## Nb2MnCoSb2 (#160)
DFT (PBE) results
elastic stiffness coefficient c13: 115.2 GPa
elastic stiffness coefficient c33: 253.7 GPa
elastic stiffness coefficient c44: 87.42 GPa
ν_H: 0.293
isotropic aggregate V_P: 5.585 km/s
transverse sound velocity v_t of the polycrystalline aggregate: 3.023 km/s

## CdInAlO4 (#160)
DFT (PBE) results
elastic stiffness coefficient c13: 114.9 GPa
elastic stiffness coefficient c33: 267.2 GPa
elastic stiffness coefficient c44: 26.84 GPa
ν_H: 0.377
isotropic aggregate V_P: 5.799 km/s
transverse sound velocity v_t of the polycrystalline aggregate: 2.581 km/s

## SnSi4C5 (P3m1)
DFT (PBE) results
elastic stiffness coefficient c13: 54.90 GPa
elastic stiffness coefficient c33: 472.7 GPa
elastic stiffness coefficient c44: 125.8 GPa

## LuSH (P4/nmm)
r²SCAN+rVV10 results
elastic stiffness coefficient c13: 62.33 GPa
elastic stiffness coefficient c33: 141.9 GPa
elastic stiffness coefficient c44: 65.82 GPa
ν_H: 0.229
isotropic aggregate V_P: 4.861 km/s
transverse sound velocity v_t of the polycrystalline aggregate: 2.881 km/s

## GeSiS4 (#82)
DFT (PBE) results
elastic stiffness coefficient c13: 20.64 GPa
elastic stiffness coefficient c33: 41.13 GPa
elastic stiffness coefficient c44: 24.69 GPa
ν_H: 0.207
isotropic aggregate V_P: 4.049 km/s
transverse sound velocity v_t of the polycrystalline aggregate: 2.462 km/s

## CdMgSSe (#156)
DFT (PBEsol) results
elastic stiffness coefficient c13: 38.75 GPa
elastic stiffness coefficient c33: 81.49 GPa
elastic stiffness coefficient c44: 13.79 GPa
ν_H: 0.366
isotropic aggregate V_P: 4.294 km/s
transverse sound velocity v_t of the polycrystalline aggregate: 1.976 km/s

## AlB2-type magnesium diboride
DFT (PBEsol) results
elastic stiffness coefficient c13: 33.47 GPa
elastic stiffness coefficient c33: 274.3 GPa
elastic stiffness coefficient c44: 79.98 GPa
ν_H: 0.170
isotropic aggregate V_P: 11.01 km/s
transverse sound velocity v_t of the polycrystalline aggregate: 6.943 km/s
experiment: Poisson's ratio 0.183 (ceramic, resonant ultrasound spectroscopy)

## MgCdZn4O6 (P3m1)
DFT (PBEsol) results
elastic stiffness coefficient c13: 101.1 GPa
elastic stiffness coefficient c33: 203.0 GPa
elastic stiffness coefficient c44: 27.53 GPa

## MgZnSe2 (#160)
DFT (PBEsol) results
elastic stiffness coefficient c13: 35.93 GPa
elastic stiffness coefficient c33: 97.29 GPa
elastic stiffness coefficient c44: 15.92 GPa

## Al4PAs3 (P-4m2)
r2SCAN meta-GGA results
elastic stiffness coefficient c13: 58.71 GPa
elastic stiffness coefficient c33: 121.5 GPa
elastic stiffness coefficient c44: 59.79 GPa
ν_H: 0.257
empirically estimated Vickers hardness: 6.999 GPa
isotropic aggregate V_P: 6.472 km/s

## Li2TaSbO6 (R3)
DFT (PBE) results
elastic stiffness coefficient c13: 89.56 GPa
elastic stiffness coefficient c33: 275.9 GPa
elastic stiffness coefficient c44: 116.6 GPa
ν_H: 0.202
isotropic aggregate V_P: 6.505 km/s
transverse sound velocity v_t of the polycrystalline aggregate: 3.975 km/s

## ZrMoC2 (#123)
DFT (PBEsol) results
elastic stiffness coefficient c13: 113.9 GPa
elastic stiffness coefficient c33: 660.5 GPa
elastic stiffness coefficient c44: 166.5 GPa
ν_H: 0.232
isotropic aggregate V_P: 8.350 km/s
transverse sound velocity v_t of the polycrystalline aggregate: 4.935 km/s

## Lu2AsBi (#166)
PBE+D3 results
elastic stiffness coefficient c13: 50.36 GPa
elastic stiffness coefficient c33: 111.2 GPa
elastic stiffness coefficient c44: 60.94 GPa
ν_H: 0.239
isotropic aggregate V_P: 3.524 km/s
transverse sound velocity v_t of the polycrystalline aggregate: 2.064 km/s

## Al2MoO6 (P-31m)
DFT (PBEsol) results
elastic stiffness coefficient c13: 162.4 GPa
elastic stiffness coefficient c33: 412.8 GPa
elastic stiffness coefficient c44: 211.0 GPa
ν_H: 0.226
isotropic aggregate V_P: 9.841 km/s
transverse sound velocity v_t of the polycrystalline aggregate: 5.853 km/s

## In2GaAlO6 (#187)
r2SCAN meta-GGA results
elastic stiffness coefficient c13: 143.1 GPa
elastic stiffness coefficient c33: 315.7 GPa
elastic stiffness coefficient c44: 112.1 GPa
ν_H: 0.308
isotropic aggregate V_P: 7.170 km/s
transverse sound velocity v_t of the polycrystalline aggregate: 3.780 km/s

## YInAlN3 (P3m1)
r2SCAN meta-GGA results
elastic stiffness coefficient c13: 95.11 GPa
elastic stiffness coefficient c33: 406.2 GPa
elastic stiffness coefficient c44: 95.99 GPa

## In2SeS (#187)
PBE+D3(BJ) results
elastic stiffness coefficient c13: 13.57 GPa
elastic stiffness coefficient c33: 39.82 GPa
elastic stiffness coefficient c44: 9.46 GPa

## SnZnSeTe (#123)
DFT-LDA results
elastic stiffness coefficient c13: 27.74 GPa
elastic stiffness coefficient c33: 110.5 GPa
elastic stiffness coefficient c44: 17.76 GPa
ν_H: 0.301
isotropic aggregate V_P: 3.849 km/s
transverse sound velocity v_t of the polycrystalline aggregate: 2.054 km/s

## ScAlO3 (R3c)
r2SCAN meta-GGA results
elastic stiffness coefficient c13: 98.48 GPa
elastic stiffness coefficient c33: 264.0 GPa
elastic stiffness coefficient c44: 109.2 GPa
ν_H: 0.263
isotropic aggregate V_P: 9.152 km/s
transverse sound velocity v_t of the polycrystalline aggregate: 5.189 km/s
experiment: ScAlO3 (Pnma): longitudinal speed of sound 9.25 km/s (polycrystal, bulk density 4.15 g/cm3); ScAlO3 (perovskite, Pnma): transverse speed of sound 5.72 km/s (isotropic aggregate value)

## AuCuSn2 (P-3m1)
DFT (PBE) results
elastic stiffness coefficient c13: 51.82 GPa
elastic stiffness coefficient c33: 141.3 GPa
elastic stiffness coefficient c44: 34.92 GPa
ν_H: 0.343
isotropic aggregate V_P: 3.405 km/s
transverse sound velocity v_t of the polycrystalline aggregate: 1.663 km/s

## ScInN2 (#123)
DFT-LDA results
elastic stiffness coefficient c13: 135.7 GPa
elastic stiffness coefficient c33: 335.9 GPa
elastic stiffness coefficient c44: 133.7 GPa

## MgHgTe2 (#156)
WC results
elastic stiffness coefficient c13: 27.08 GPa
elastic stiffness coefficient c33: 59.11 GPa
elastic stiffness coefficient c44: 8.99 GPa
ν_H: 0.367
isotropic aggregate V_P: 3.043 km/s
transverse sound velocity v_t of the polycrystalline aggregate: 1.394 km/s

## GeSi13 (R3)
GFN1-xTB (tight binding) results
elastic stiffness coefficient c13: 44.89 GPa
elastic stiffness coefficient c33: 157.4 GPa
elastic stiffness coefficient c44: 41.24 GPa
ν_H: 0.266
empirically estimated Vickers hardness: 6.915 GPa
isotropic aggregate V_P: 7.829 km/s

## GaAl2BN4 (#156)
DFT (PBE) results
elastic stiffness coefficient c13: 90.98 GPa
elastic stiffness coefficient c33: 502.4 GPa
elastic stiffness coefficient c44: 99.04 GPa

## CaAl2ZrO6 (P4/mmm)
DFT (PBE) results
elastic stiffness coefficient c13: 109.8 GPa
elastic stiffness coefficient c33: 357.4 GPa
elastic stiffness coefficient c44: 135.5 GPa

## ScInAl2S6 (#146)
DFT (PBEsol) results
elastic stiffness coefficient c13: 61.04 GPa
elastic stiffness coefficient c33: 145.9 GPa
elastic stiffness coefficient c44: 39.40 GPa
ν_H: 0.311
isotropic aggregate V_P: 6.393 km/s
transverse sound velocity v_t of the polycrystalline aggregate: 3.345 km/s

## PbCdI4 (#166)
PBE+D3(BJ) results
elastic stiffness coefficient c13: 8.58 GPa
elastic stiffness coefficient c33: 20.77 GPa
elastic stiffness coefficient c44: 5.62 GPa
ν_H: 0.298

## CaMg2Bi2 (#164)
r2SCAN meta-GGA results
elastic stiffness coefficient c13: 19.55 GPa
elastic stiffness coefficient c33: 68.31 GPa
elastic stiffness coefficient c44: 26.30 GPa
ν_H: 0.228
isotropic aggregate V_P: 3.614 km/s
transverse sound velocity v_t of the polycrystalline aggregate: 2.146 km/s

## TiSiO4 (P-421m)
r²SCAN+D3(BJ)-ATM results
elastic stiffness coefficient c13: 184.4 GPa
elastic stiffness coefficient c33: 608.1 GPa
elastic stiffness coefficient c44: 170.0 GPa

## hexagonal close-packed iridium
r2SCAN meta-GGA results
elastic stiffness coefficient c13: 255.0 GPa
elastic stiffness coefficient c33: 641.1 GPa
elastic stiffness coefficient c44: 103.5 GPa
ν_H: 0.319
isotropic aggregate V_P: 5.125 km/s
transverse sound velocity v_t of the polycrystalline aggregate: 2.645 km/s
experiment: Ir (Fm-3m): longitudinal speed of sound 5285 m/s (polycrystal, 293 K); Ir (fcc, Fm-3m): Poisson's ratio 0.26 (298 K, annealed), transverse speed of sound 3050 m/s, or 3.05 km/s

## LaAgLi (P-6m2)
vdW-DF results
elastic stiffness coefficient c13: 30.00 GPa
elastic stiffness coefficient c33: 39.65 GPa
elastic stiffness coefficient c44: 20.70 GPa
ν_H: 0.339
isotropic aggregate V_P: 3.177 km/s
transverse sound velocity v_t of the polycrystalline aggregate: 1.569 km/s

## SrVBi2 (I4/mmm)
DFT (PBEsol) results
elastic stiffness coefficient c13: 28.64 GPa
elastic stiffness coefficient c33: 48.38 GPa
elastic stiffness coefficient c44: 24.33 GPa
maximum local spin moment: 2.512 μB